KErMo2O8 (Pbcn): theory against experiment

Volume. Calculations give 15.3 Å³/atom with DFT-r2SCAN. In the lab it is 15.14 Å³/atom (100 K, diffraction).